As measured, InAs (F-43m) has a volume of 27.79 Å³/atom (diffraction). With DFT-LDA, we obtain for rock-salt InAs an atomic volume of 21.9 Å³/atom.

When AlAgTe2 (I-42d) at ambient pressure is measured, the volume is 29.31 Å³/atom (diffraction). With r2SCAN meta-GGA, we obtain for AlAgTe₂ (I4̄2d) (at 3 GPa) an atomic volume of 29.0 Å³/atom.

With DFT (PBEsol), we obtain for MnCaAs (P4/nmm) (at 4.5 GPa) an atomic volume of 17.4 Å³/atom.

With DFT (PBEsol), we obtain for Al₃N₂As (I4̄m2) an atomic volume of 13.7 Å³/atom.

With r2SCAN meta-GGA, we obtain for MnKCl₃ (Pm3̄m) ((111) in-plane biaxial strain of -1%) an atomic volume of 24.7 Å³/atom.

With MACE-MPA-0+D3(BJ) (machine-learned potential), we obtain for InSiS₃ (P3̄1m) (uniaxial strain ε = +3% along [11̄00]) an atomic volume of 21.9 Å³/atom.

As measured, Sr3GeO (Pnma) at ambient pressure has a volume of 25.73 Å³/atom (diffraction). Calculations on inverse perovskite Sr₃GeO (Pnma) (at 6 GPa) with r2SCAN meta-GGA yield an atomic volume of 23.5 Å³/atom.

With HSE06 hybrid DFT, we obtain for CaRh3Ga2 (P6/mmm) an atomic volume of 17.1 Å³/atom.

Calculations on Al₂Ba₃GeSi (C2/m) with r2SCAN meta-GGA yield an atomic volume of 31.8 Å³/atom.

With rev-vdW-DF2, we obtain for Pt₂ZrS₂Se₄ (P3̄m1) an atomic volume of 21.7 Å³/atom.

With GFN1-xTB (tight binding), we obtain for AlGa₆P₆As (R3m) (at 2 GPa) an atomic volume of 21.9 Å³/atom.

Calculations on Ca2BiNbO6 (C2/m) with r2SCAN meta-GGA yield an atomic volume of 14.0 Å³/atom.

With HSE06 hybrid DFT, we obtain for AlPt₇ (Fm3̄m) (at 6 GPa) an atomic volume of 14.6 Å³/atom.

With GFN1-xTB (tight binding), we obtain for Rh₈V (I4/mmm) an atomic volume of 13.4 Å³/atom.

Measurements on CuLaS2 (P21/c) find a volume of 20.86 Å³/atom (diffraction). Calculations on CuLaS₂ (P6₃/mmc) with r2SCAN meta-GGA yield an atomic volume of 29.5 Å³/atom.

Calculations on Pd₃Te₈ (R3̄) (at 2 GPa) with DFT (PBEsol) yield an atomic volume of 23.8 Å³/atom.

Calculations on Sr4Ca4Mg3Ag (P1) (at 1 GPa) with r2SCAN meta-GGA (remark: doubtful: the cells may differ in a second way, such as a distortion that only some of them made, so their differences needn't come from the stated change) yield an atomic volume of 36.5 Å³/atom.

With DFT (PBEsol), we obtain for Pt₈MoTa (Cmmm) an atomic volume of 15.2 Å³/atom.

In the lab, unstrained Bi2S3 (Pnma) shows a volume of 25.11 Å³/atom (diffraction). Calculations on Bi2S3 (Pccn) (+1.6% biaxial strain in the (001) plane) with MACE-MPA-0 (machine-learned potential) yield an atomic volume of 30.5 Å³/atom.

As measured, MnIr (P4/mmm) has a volume of 13.53 Å³/atom (diffraction). Calculations on MnIr (P4/mmm) with HSE06 hybrid DFT yield an atomic volume of 14.5 Å³/atom.

With DFT (PBEsol), we obtain for NbWCN (P3m1) (at 6 GPa) an atomic volume of 10.4 Å³/atom.

With MACE-MPA-0 (machine-learned potential), we obtain for ZnSc₃S (Cmcm) an atomic volume of 20.3 Å³/atom.

When Cd2As3I (C2/c) is measured, the volume is 26.35 Å³/atom (diffraction). With r2SCAN meta-GGA, we obtain for Cd₂As₃I (C2/c) an atomic volume of 27.2 Å³/atom.

With MS1, we obtain for Hg₃PbTe₄ (Amm2) an atomic volume of 37.7 Å³/atom.